Computed values

1. In₃GaSb₄ [#215]: PET-OMat-S (machine-learned potential) volume 34.9 Å³ per atom
2. Ba₃Al₂In₂ [#71]: r2SCAN volume 37.3 Å³ per atom
3. Cu3Ge [P-6m2], +1.5% biaxial strain in the (0001) plane: PBE volume 13.8 Å³ per atom
4. ZrTaTe₄ [#164]: rev-vdW-DF2 volume 28.1 Å³ per atom
5. BaSrAs [#139]: PBEsol volume 32.8 Å³ per atom
6. SnSiGe2 [R3m]: PBE volume 25.8 Å³ per atom
7. beta-trisilicon tetranitride, at a pressure of 4 GPa: PBE volume 10.4 Å³ per atom; vs observed: Si3N4 (P63/m) at ambient pressure: volume 10.39 Å³/atom (150 K, diffraction)
8. InGa3TeSe3 [P3m1]: PBE+D3(BJ) volume 27.0 Å³ per atom
9. BiSbTe₃ [#8]: r2SCAN+D3(BJ) volume 33.9 Å³ per atom
10. KLiCu₂Te₂ [#164]: PBE volume 23.8 Å³ per atom
11. Li₄Mg₂PbSn [#166], uniaxial strain ε = -3% along [0001]: r2SCAN volume 18.4 Å³ per atom
12. rhombohedral lanthanum gallium oxide [#167], (0001) biaxial strain, ε = -1.5%: PBEsol volume 11.5 Å³ per atom; vs observed: unstrained LaGaO3 (R-3c): volume 11.91 Å³/atom (diffraction)
13. zinc monoselenide (ZnSe): rSCAN volume 22.7 Å³ per atom; vs observed: volume 22.55 Å³/atom (diffraction)
14. TaNbSe₂Te₂ [#187]: PBE+D3(BJ) volume 23.2 Å³ per atom
15. Mn₄GaAlB₄ [#65], (010) biaxial strain, ε = +2%: PBEsol volume 9.2 Å³ per atom
16. zinc-blende boron monophosphide, uniaxial strain ε = -2% along [110]: PBE volume 11.6 Å³ per atom; vs observed: unstrained BP (F-43m): volume 11.68 Å³/atom (diffraction)
17. niobium(III) nitride (NbN) [#225]: r2SCAN volume 11.0 Å³ per atom; vs observed: volume 10.50 Å³/atom (diffraction)
18. CsScNb₂O₇ [#123]: MACE-MPA-0 (machine-learned potential) volume 15.7 Å³ per atom
19. Ru₂AsSi [#225]: SevenNet-l3i5 (machine-learned potential) volume 13.5 Å³ per atom
20. Ba₃SrZr₂O₈ [#38], uniaxial strain ε = +1.5% along [001]: r2SCAN volume 16.7 Å³ per atom
21. Sr₂Ni₄Cu₂P₅ [#139]: PBE volume 15.2 Å³ per atom
22. Al₂PAs [#6], uniaxial strain ε = +1.6% along [010]: GFN1-xTB (tight binding) volume 21.6 Å³ per atom
23. SnGe2Si3N8 [Pm], -2.4% biaxial strain in the (010) plane: r2SCAN volume 11.4 Å³ per atom
24. Sc6InN7 [R-3m]: PET-OMAD-S+D3(BJ) (machine-learned potential) volume 11.1 Å³ per atom
25. rubidium graphite (RbC₈) [#191]: PBE+D3 volume 13.7 Å³ per atom
26. parascandolaite (potassium trifluoromagnesate): PET-OMat-S+D3(BJ) (machine-learned potential) volume 12.9 Å³ per atom; vs observed: volume 12.70 Å³/atom (diffraction)
27. PbSi₃C₄ [#25]: PBEsol volume 11.9 Å³ per atom
28. LiAg2O6 [P321]: PBEsol volume 10.3 Å³ per atom
29. zinc-blende SnGe: r2SCAN volume 28.8 Å³ per atom
30. ScInN₂ [#123]: PET-MAD-S 1.6+D3(BJ) (machine-learned potential) volume 11.8 Å³ per atom
31. Fe₂PtNi [#99]: PBEsol volume 12.2 Å³ per atom
32. W₃MoS₄Se₄ [#6], uniaxial strain ε = +1.5% along [010]: PBE+D3(BJ) volume 18.8 Å³ per atom